DFT results

Ni2TlBi2Sb (P63/mmc), no spin by r2SCAN meta-GGA => bulk modulus 56 GPa
NbMnAs (niobium manganese arsenide) (No. 62) by DFT (PBE) => shear modulus G 82 GPa, tensile modulus 211 GPa
CaBr₂ (calcium bromide) (No. 166) by r2SCAN+rVV10 => mass density 3.44 g/cm^3, energy relative to the most stable decomposition products -857 meV atom⁻¹, atomisation energy per atom 4.02 eV/atom; vs experiment: CaBr2 (Pnnm): density 3.353 g/cm³ (given as specific gravity), cohesive energy 257.3 kcal/mol (experimental atomization energy per formula unit)
RbPbThF₇ (rubidium lead thorium fluoride) (No. 11) by r2SCAN meta-GGA => mass density 6.25 g/cm^3, energy relative to the most stable decomposition products 44 meV atom⁻¹, atomisation energy per atom 5.16 eV/atom
Ta-W-Sn compound Ta₅W₄Sn (No. 166) by r2SCAN meta-GGA => formation enthalpy -0.05 eV/atom
Bh CoPt (P-6m2) by r2SCAN meta-GGA => average volume per atom 13.4 Å³ per atom; vs experiment: CoPt (P4/mmm): volume 13.34 Å³/atom (diffraction)
RbMn₂Cl₆ (rubidium manganese chloride) (No. 123) by r2SCAN+U+rVV10 => mass density 2.90 g/cm^3, energy relative to the most stable decomposition products 77 meV atom⁻¹, total DOS at the Fermi energy 0.15 per eV per atom
LiAgF₄ (lithium silver fluoride) (No. 82) by r2SCAN meta-GGA => average volume per atom 14.1 Å³ per atom
CaTiN2 (I-42d) by r2SCAN+rVV10 => average volume per atom 14.1 Å³ per atom; vs experiment: CaTiN2 (Pmmn): volume 13.41 Å³/atom (293 K, diffraction)
Cd₂SiTe₄ (No. 82) by r2SCAN meta-GGA => mass density 5.45 g/cm^3, energy relative to the most stable decomposition products 10 meV atom⁻¹, atomisation energy per atom 2.63 eV/atom
NaLuF₄ (sodium lutetium fluoride) (No. 143) by HSE06 hybrid DFT => calculated minimum direct band gap 9.62 eV, mass density 6.41 g/cm^3
Ti-Mo compound Ti₃Mo (No. 71) by r2SCAN meta-GGA => net spin moment 0.00 μB/atom